First-principles data

HP3-silicon(IV) sulfide, -4.5% biaxial strain in the (001) plane
functional: PET-OMat-S (machine-learned potential)
volume: 22 Å³ per atom
expt.: unstrained SiS2 (I-42d): volume = 21.34 Å³/atom (diffraction)

indium mononitride (InN), at 6 GPa
functional: PET-OMAD-S (machine-learned potential)
volume: 15 Å³ per atom
expt.: InN (P63mc) at ambient pressure: volume = 15.39 Å³/atom (diffraction)

magnesium monoxide (MgO), at 6 GPa
functional: rigid-ion Morse (force field)
volume: 9 Å³ per atom
expt.: MgO (Fm-3m) at ambient pressure: volume = 9.34 Å³/atom (diffraction)

CaZn2Sb2 [P-3m1, No. 164], -1% biaxial strain in the (0001) plane
functional: r2SCAN meta-GGA
volume: 25 Å³ per atom
expt.: unstrained CaZn2Sb2 (P-3m1): volume = 25.50 Å³/atom (diffraction)

rock salt cadmium monosulfide [Fm-3m, No. 225]
functional: DFT (PBEsol)
volume: 20 Å³ per atom
expt.: CdS (F-43m): volume = 24.81 Å³/atom (diffraction)

hcp hafnium metal
functional: DFT (PBEsol)
volume: 22 Å³ per atom
expt.: volume = 22.35 Å³/atom (diffraction)

AlBPSb [P3m1, No. 156]
functional: PBEsol+SOC
volume: 19 Å³ per atom

zinc blende ZnS, +3% biaxial strain in the (001) plane
functional: TPSS
volume: 20 Å³ per atom
expt.: unstrained ZnS (F-43m): volume = 19.84 Å³/atom (diffraction)

rhombohedral Al4C3 [R-3m], +0.8% uniaxial strain along [0001]
functional: r2SCAN meta-GGA
volume: 11 Å³ per atom
expt.: unstrained Al4C3 (R-3m): volume = 11.42 Å³/atom (diffraction)

211 MAX phase Nb2AlC
functional: r2SCAN meta-GGA
volume: 15 Å³ per atom

AlBNP [P3m1, No. 156], +1% uniaxial strain along [11-20]
functional: PET-OMat-S (machine-learned potential)
volume: 12 Å³ per atom

antifluorite dipotassium monoxide
functional: DFT (PBEsol)
volume: 21 Å³ per atom
expt.: volume = 22.22 Å³/atom (diffraction)

inverse perovskite Ba3PbO [Pm-3m, No. 221]
functional: PET-OMAD-S (machine-learned potential)
volume: 32 Å³ per atom
expt.: volume = 32.54 Å³/atom (diffraction)

Cu3Al [Pm-3n, No. 223]
functional: r2SCAN meta-GGA
volume: 12 Å³ per atom

elemental gallium (Ga) [Cmce, No. 64], +1% uniaxial strain along [100]
functional: revPBE+D3(BJ)
volume: 19 Å³ per atom
expt.: unstrained Ga (Cmce): volume = 19.59 Å³/atom (diffraction)

CsCl-type ScRu
functional: PET-OMAD-S (machine-learned potential)
volume: 16 Å³ per atom
expt.: volume = 16.43 Å³/atom (diffraction)